According to LDA, the (010) Pt$_2$HfCa surface (space group Amm2, no. 38) (6.8 Å film) has an average nearest-neighbor distance of 2.661 Å, a slab thickness between the outermost nuclei of 5.720 Å and a minimum atomic pair distance r$_{min}$ of 2.561 Å.

At the BLYP level, the (110) half-Heusler PdScSb surface (8.9 Å film) (remark: doubtful: it includes the strain energy of another functional's geometry) shows an E$_{surf}$ of 0.83 J/m2.

According to LDA, L11 NiCu has an average Fermi velocity of 3.648 10⁵ m/s.

According to r2SCAN, ordered Mg$_{0.5}$Cd$_{0.5}$Se$_{0.75}$Te$_{0.25}$ (space group Pmm2, no. 25) has a lattice parameter a of 4.365 Å, a cell parameter along the b axis of 8.753 Å and a lattice parameter c of 6.103 Å.

According to LDA, the (110) trilithium arsenide surface (space group Fm$\bar{3}$m, no. 225) (15.2 Å film) (remark: doubtful: it includes the strain energy of another functional's geometry) has an E$_{surf}$ of 0.78 J/m2.

According to r2SCAN, the (100) surface of MnFe6 (space group C2/m) (4.4 Å film) (remark: doubtful: it includes the strain energy of another functional's geometry) has an E$_{surf}$ of 2.60 J/m2.

According to PBEsol, the point defect $\mathrm{P_{C}}$ in a sheet of carbon (3.12% P) has an ionization energy of 4.42 eV.

According to PBE, the point defect $\mathrm{Co_{Si}}$ in ordered NiGe$_{0.5}$Si$_{0.5}$ (space group Pmc2$_1$, no. 26) (25% Co) has a lattice parameter a of 3.267 Å, a cell parameter along the b axis of 5.873 Å, a lattice parameter c of 5.394 Å, an average distance from the impurity site to the 8 nearest atoms of 2.560 Å and a ΔV/V (per-atom volumes) of -0.293 %.

Experimentally, PbSe (Fm-3m) has a bulk modulus of 48.5 GPa. According to SCAN, rock-salt PbSe (space group Fm-3m) has a B$_0$ of 54 GPa.

Experiment gives undoped InYBa2Te5 (Cmc21) a band gap of 1.36 eV (powder, diffuse reflectance). At the HSE06@PBE level, the point defect $\mathrm{Sb_{Te}}$ (next to 2 Y) in InYBa$_2$Te$_5$ (space group P2$_1$, no. 4) (1 in 20) shows a computed maximum bandgap in the neighbourhood of the Fermi energy of 0.654 eV, a computed ε(lowest unoccupied) − ε(highest occupied) of 0.654 eV, a total magnetization of the cell of 1 μ_B and a maximum spin magnetic moment on a single atom of 0.205 μ_B.

According to PBE, the (11$\bar{2}$0) Ni$_2$PtFe surface (space group P$\bar{6}$m2, no. 187) (3.9 Å film) has an E$_{surf}$ of 1.98 J/m2.

According to PBE, Ti$_2$SnZrBa$_4$O$_{12}$ (space group Pmm2, no. 25) (remark: doubtful: it includes the strain energy of another functional's geometry) has a heat of formation of -2.88 eV/atom.

According to HSE06, an ultrathin sheet of Bi$_2$SSe$_2$ (space group R$\bar{3}$m, no. 166) (1 layer) has a computed direct band gap of 1.791 eV.

At the r2SCAN level, the point defect $\mathrm{Pd_{Ag}}$ in metallic silver (6.25% Pd) shows a lattice parameter a of 4.089 Å, an average distance from the impurity site to the 12 nearest atoms of 2.876 Å and a ΔV/V (per-atom volumes) of -1.034 %.

According to PBE, PdIr (space group P4/mmm, no. 123) (remark: doubtful) has an average Fermi velocity of 3.899 10⁵ m/s.

According to SCAN, a neutral Mo-on-Li antisite (site 5 of 6) in Li6GeMoO8 (space group P2) (32-atom cell) has a total magnetization of the cell of 1 μ_B and a maximum spin magnetic moment on a single atom of 1.126 μ_B.

According to PET-OMat-S (machine-learned potential), an ultrathin sheet of ordered CrBr$_{1.5}$Cl$_{1.5}$ has a heat of formation of -1.16 eV/atom.

According to LDA, a sheet of InGaSe2 (space group R3m) (4 layers) has an energy of cleavage of 0.24 J/m2.

According to vdW-DF-cx, the (110) SnSi$_2$ surface (space group I4/mmm, no. 139) (7.1 Å film) (remark: doubtful: the k-mesh, or the interpolation on it, may be too coarse) has a DOS near E$_F$ (about ±0.2 eV) of 0.431 states/eV per atom.

According to PBEsol, the (010) surface of alpha-V2O5 (space group Pmmn) (11.5 Å film) has an E$_{surf}$ of 0.70 J/m2.

According to PBEsol, Cu$_2$Ni$_2$Co (space group I4/mmm, no. 139) has a DOS near E$_F$ (about ±0.2 eV) of 0.741 states/eV per atom, a degree of spin polarisation around E$_F$ of -53.05 % and a maximum spin magnetic moment on a single atom of 1.646 μ_B.

At the SevenNet-l3i5 (machine-learned potential) level, the point defect $\mathrm{Va_{Te}}^{0}$ in α-tellurium(IV) oxide (24-atom cell, Te-rich) shows a formation energy E$_f$ of 4.97 eV.

According to PBEsol, the point defect $\mathrm{Cu_{Na}}$ in AlNaCs$_2$Cl$_6$ (space group Fm$\bar{3}$m, no. 225) (1 in 4) has a lattice parameter a of 10.22 Å, an average distance from the impurity site to the 6 nearest atoms of 2.908 Å and a ΔV/V (per-atom volumes) of 0.601 %.

At the PBEsol level, the (10$\bar{1}$0) Al$_2$Zn surface (space group P$\bar{3}$m1, no. 164) (9.7 Å film) shows a work function φ of 4.17 eV.

According to PBEsol, the (11$\bar{2}$0) InAuTe$_2$ surface (space group R3m, no. 160) (9.1 Å film) has an ionization energy of 5.04 eV.

At the HSE06+D3(BJ) level, the point defect $\mathrm{Cl_{O}}$ (site 5 of 5) in VNbO$_5$ (space group Cc, no. 9) (1 in 20) (remark: doubtful) shows a computed maximum bandgap in the neighbourhood of the Fermi energy of 2.196 eV.

At the PET-OMat-S+D3(BJ) (machine-learned potential) level, a neutral W vacancy in WMoS3Se (space group P3m1) (24-atom cell, from the pure elements) shows a formation energy E$_f$ of 6.23 eV.

According to PBE, ordered Hf$_{0.5}$Ti$_{0.5}$O$_2$ (space group Pmmm, no. 47) has a volume per atom of 11.9 Å³ per atom.

At the EAM (force field) level, the (100) AlNiCo$_2$ surface (space group I4/mmm, no. 139) (3.5 Å film) shows an E$_{surf}$ of 1.70 J/m2.

At the AM05 level, the point defect $\mathrm{Zn_{Al}}$ in AlGaCO (space group P3m1, no. 156) (1 in 9) (remark: doubtful: it includes the strain energy of another functional's geometry) shows a ΔE$_{sub}$ of 0.42 eV.

At the SevenNet-l3i5 (machine-learned potential) level, chromium tetraboride (space group Immm, no. 71) shows a heat of formation of -0.33 eV/atom.

According to LDA+U, InCu$_2$ScO$_4$ (space group P$\bar{3}$m1, no. 164) has a computed maximum bandgap in the neighbourhood of the Fermi energy of 0.910 eV and a computed ε(lowest unoccupied) − ε(highest occupied) of 0.910 eV.